Compound; Symmetry; System; Functional; Remark; Ionization potential [eV]; measured
Pt3SSe5; Cm; two-dimensional crystal, 2-layer; LDA; doubtful; 4.9; -
zirconium titanate; P2/c; (001) surface plane, 5.2 Å thin film; LDA; -; 6.3; -
MoSe2Te2W; -; two-dimensional crystal; LAK; -; 4.9; -
B4 zinc monoxide; -; (10-10) surface plane, 11.2 Å thin film; PW91; -; 5.9; ionisation energy 7.82 eV ((10-10) face)
As2S2Se; -; two-dimensional crystal; PBE; -; 5.7; -
hexagonal gallium monophosphide; -; (11-20) surface plane, 7.7 Å thin film; WC; -; 5.6; GaP (F-43m): ionisation energy 5.86 eV
diantimony trisulfide; R-3m; two-dimensional crystal, 1L nanosheet; r2SCAN+D3(BJ); -; 5.9; -
AlGaN2; -; (11-20) surface slab, ~8 Å thick, outermost Al replaced by Sc; LDA; -; 4.8; -
ClGaTe; Pnnm; two-dimensional crystal, 2-layer; PBE+D3(BJ); -; 6.5; -
thallium gallium selenide; I4/mcm; (100) surface plane, 15.6 Å thin film; PBEsol; -; 5.3; -
Cd2AsCl; R3m; (11-20) surface, 6.6 Å film; PBEsol; -; 5.4; -
W2MoS3Se3; -; I substituting for Se (site 3 of 3) in a sheet, 11.1% I; PBE0@PBE; doubtful; 4.7; -
AsLiSe2; Cc; (010) surface plane, 5.4 Å thin film; r2SCAN+D3(BJ); -; 5.5; -
Cd5S2Se2Te; Imm2; (100) surface plane, 4.3 Å thin film; rev-vdW-DF2; -; 5.8; -
SeTeW; P-3m1; two-dimensional crystal, 3-layer; LDA; doubtful; 5.1; -
vacancy-ordered double perovskite cesium chlorostannate; Fm-3m; (110) surface plane, 3.7 Å thin film; PBEsol+D3(BJ); -; 6.6; -
BGe2V; P3m1; (11-20) surface plane, 7.2 Å thin film; r²SCAN; -; 4.8; -
α-quartz silicon(IV) oxide; -; (0001) surface plane, 5.5 Å thin film; PBE; -; 8.3; SiO2 (amorphous): ionisation energy 9.4 eV
HfSSe; P3m1; two-dimensional crystal, 2-layer; revPBE; doubtful; 5.7; -
rock-salt lead monotelluride; -; (001) surface plane, 19.3 Å thin film; r²SCAN; -; 4.7; PbTe (Fm-3m): ionisation energy 5 eV (sum of gap and electron affinity)
zinc-blende boron nitride; -; (110) surface plane, 9.0 Å thin film; PBE; -; 6.6; -
karrooite (magnesium dititanate); Cmcm; (001) surface plane, 15.0 Å thin film; PBEsol; -; 6.1; -
Si2Sn; I-4m2; (100) surface plane, hydrogen-terminated film, 4.1 Å thick; HSE06@PBE; -; 5.2; -
AsGaInSb; R3m; (11-20) surface plane, 6.6 Å thin film; PBE; -; 4.8; -